Calculated properties

| Formula | Space group | System | Functional | Remark | Result | experimental value |
|---|---|---|---|---|---|---|
| MAX-phase Mo2GaC | - | - | BEEF-vdW | - | density of states within about 0.4 eV of the Fermi level 0.598 states/eV per atom | - |
| Al2MnWO8 | Cmmm, orthorhombic | - | r²SCAN+rVV10 | - | magnetic moment 0.25 μB per atom | - |
| Pd6Ag5Sn | P2/m, monoclinic | neutral Sn antisite on the Ag site (SnAg) (next to 2 Ag, 8 Pd and 2 Sn), supercell size: 24 atoms, reference: pure elements | DFT-PBEsol | - | formation energy -1.26 eV | - |
| ZrMoSi | Pnma, orthorhombic | - | DFT-HSE06 | - | density of states within about 0.4 eV of the Fermi level 0.349 states/eV per atom | - |
| Zr3FeCu | C2/m | (100) surface, 7.8 Å film | DFT (LDA) | - | density of states within about 0.2 eV of the Fermi level 1.145 states/eV per atom | - |
| V8Mo(100) surface | I4/mmm, tetragonal | d_slab = 17.9 Å | DFT-r2SCAN | - | work function 3.74 eV | - |
| Hf5Fe2Au | I4/mcm | neutral Hf vacancy (14-fold site), 32-atom cell | HSEsol | - | density of states within about 0.4 eV of the Fermi level 0.605 states/eV per atom | - |
| TiTaPt2Al4 | Pmm2, orthorhombic | neutral Ta antisite on the Al site (TaAl) (site 2 of 4), 32 atoms per supercell | r²SCAN+D3(BJ)-ATM | - | density of states within about 0.4 eV of the Fermi level 0.580 states/eV per atom | - |
| Ca2Cu4SiGe | P-3m1, trigonal | - | DFT-r2SCAN | - | density of states within about 0.2 eV of the Fermi level 0.327 states/eV per atom | - |
| YZnGeN3 | Cc | Ga substituting for Ge, 1 in 6 | DFT-HSE06 | - | computed widest gap near the Fermi level 2.468 eV; computed gap between filled and empty levels 0.831 eV; net spin moment of the cell 1 μB; largest spin moment on one atom 0.411 μB | - |
| CsNa2SbSe4 | I-42m | - | DFT-r2SCAN | - | lattice constant a 7.694 Å; lattice constant c 9.174 Å | - |
| V3PdCu | I4mm | (110) surface, 4.2 Å film | DFT-PBEsol | - | computed band gap 0.00 eV | - |
| CrTiZrN3 | I4mm, tetragonal | - | DFT-r2SCAN | - | density of states within about 0.4 eV of the Fermi level 0.346 states/eV per atom; spin polarisation near the Fermi level -2.50 %; largest spin moment on one atom 2.805 μB | - |
| Cu2SnSSe2 | Cmc21, orthorhombic | - | PET-OMat-S (machine-learned potential) | - | lowest optical phonon at the zone centre (negative if imaginary) 39.21 cm⁻¹ | - |
| triclinic bismuth tantalate | - | Pd on the Ta site (PdTa) (site 1 of 2), 1-in-4 replacement | DD-RSH-CAM | doubtful | computed widest gap near the Fermi level 1.661 eV | undoped BiTaO4 (P-1): band gap 3.06 eV (powder, UV-vis diffuse reflectance) |
| Hf4FeNiAs2 | Pm, monoclinic | - | DFT-r2SCAN | - | volume 17.2 Å³ per atom | - |
| Mg4Y3Cu2(100) surface | C2/m, monoclinic | d_slab = 7.7 Å | DFT-HSE06 | - | work function 3.49 eV | - |
| MgCdSTe | Pmm2, orthorhombic | neutral vacancy on the Cd sublattice (VCd), 32 atoms per supercell | DFT-PBEsol | - | computed widest gap near the Fermi level 0.618 eV; computed gap between filled and empty levels 0.618 eV | - |
| Zr4TiIn3 | I4/mmm | - | DFT-HSE06 | doubtful: it includes the strain energy of another functional's geometry | formation energy -0.30 eV per atom | - |
| MnNi2Cu(100) surface | I4/mmm, tetragonal | d_slab = 7.2 Å | DFT-r2SCAN | - | work function 4.49 eV | - |
| two-layer pseudowollastonite (CaSiO3) | C2/c | In substituting for Ca (site 2 of 2), 1 in 6 | optB88-vdW | - | net spin moment of the cell 1 μB; largest spin moment on one atom 0.517 μB | - |
| AlGa4N3As2 | P1, triclinic | - | DFT-r2SCAN | - | volume 14.9 Å³ per atom | - |
| Mg4Zr4Pd3Pt5 | Cm, monoclinic | - | DFT-r2SCAN | - | volume 17.8 Å³ per atom | - |
| WMo2SnS8 | P3m1, trigonal | neutral vacancy on the S sublattice (VS) (site 3 of 8), 36 atoms per supercell | rVV10 | doubtful: the cells may differ in a second way, such as a distortion that only some of them made, so their differences needn't come from the stated change | density of states within about 0.4 eV of the Fermi level 0.059 states/eV per atom | - |
| Cu2CoIrS4 | Pm | - | LDA+U | - | computed band gap 0.52 eV | - |
| UPt3 | P63/mmc | (0001) surface, 5.0 Å film | DFT (LDA) | - | computed band gap 0.00 eV | bulk UPt3 (P63/mmc): band gap 0 eV (a metal, no gap) |
| Ni2InSn | Pmm2 | neutral Sn vacancy (site 1 of 3), 24-atom cell | DFT-r2SCAN | - | mean outward shift of the defect site's first shell of neighbours 0.044 Å; largest shift of a host atom 0.061 Å | - |
| mitrofanovite Pt3Te4 | - | Se on the Te site (SeTe) (site 1 of 2), 1-in-16 replacement | PET-OMat-S (machine-learned potential) | - | substitution energy 0.12 eV | - |
| BaLa4FeCu4O13 | P4/m | neutral Cu-on-La antisite, 46-atom cell | DFT-PBEsol | - | density of states within about 0.4 eV of the Fermi level 0.304 states/eV per atom; spin polarisation near the Fermi level -18.62 %; largest spin moment on one atom 2.724 μB | - |
| Ni2CuIn2 | - | (11-20) film, about 8 Å thick (on the ordered crystal's own axes), with Sn for the outermost In | DFT-PBEsol | - | density of states within about 0.2 eV of the Fermi level 0.670 states/eV per atom | - |
| Cs2RbScF6(110) surface | Fm-3m, cubic | d_slab = 6.6 Å | DFT-r2SCAN | - | electron affinity 0.93 eV | - |
| In2VO5(001) surface | Cmcm, orthorhombic | d_slab = 10.3 Å | DFT-r2SCAN | - | surface energy 0.65 J/m² | - |